Calculated properties

PET-OMat-S (machine-learned potential) predicts that HfWO$_4$ in Cmmm (remark: doubtful: it relaxed to a cell whose proportions differ from the given one's by over 8%) has a volume of 13 Å³ per atom.

PBE+D3(BJ) gives a Bi-for-Se substitution (BiSe) in HfSSe in P3m1 (25% Bi) a computed gap between filled and empty levels of 0.000 eV.

DFT-PBE predicts that the (010) surface of Ti$_2$HfCN$_2$ in Imm2 (8.7 Å film) has a work function of 2.8 eV.

DFT (LDA) gives a neutral Sb vacancy in Al3SbP2 in Cc (36-atom cell) a computed widest gap near the Fermi level of 0.777 eV and a computed gap between filled and empty levels of 0.000 eV.

DFT-PBE gives the (0001) surface of alpha-quartz silicon(IV) oxide in P3$_1$21 (5.4 Å film) (remark: doubtful: it includes the strain energy of another functional's geometry) a surface energy of 2.2 J/m². As measured, SiO2 (quartz, P3121) has a mean surface energy of 0.78 J/m² (powder).

rev-vdW-DF2 predicts that PbSe in Cmcm has a volume of 29 Å³ per atom. In experiments on PbSe (Fm-3m), the volume is 28.71 Å³/atom (diffraction).

WC predicts that scheelite-type potassium tetraoxotechnetate(VII) in I4$_1$/a has a computed band gap of 3.5 eV.

optB88-vdW predicts that the (010) surface of Sc$_4$AlInN$_6$ in Pmmn (9.4 Å film) has a computed smallest direct gap of 1.130 eV.

DFT-PBE gives the (001) surface of AuTeI in P21/c (7.1 Å film) an ionization potential of 5.7 eV.

DFT (LDA) predicts that a neutral vacancy on the N sublattice (VN) (site 4 of 8) in ordered Si$_{0.5}$Ge$_{2.5}$N$_4$ in Pm (28-atom cell) (remark: doubtful: the moment doesn't fit the electron count, so bands are partly filled on this k-mesh) has a net spin moment of the cell of 0.513 μB and a largest spin moment on one atom of 0.082 μB.

PET-MAD-S 1.6 (machine-learned potential) predicts that the (11-20) surface of Hf2Zr2C3N in R-3m (4.9 Å film) has a surface energy of 3.7 J/m².

PET-OMat-S (machine-learned potential) predicts that ScVC$_2$ in R$\bar{3}$m has a formation energy of -0.5 eV per atom.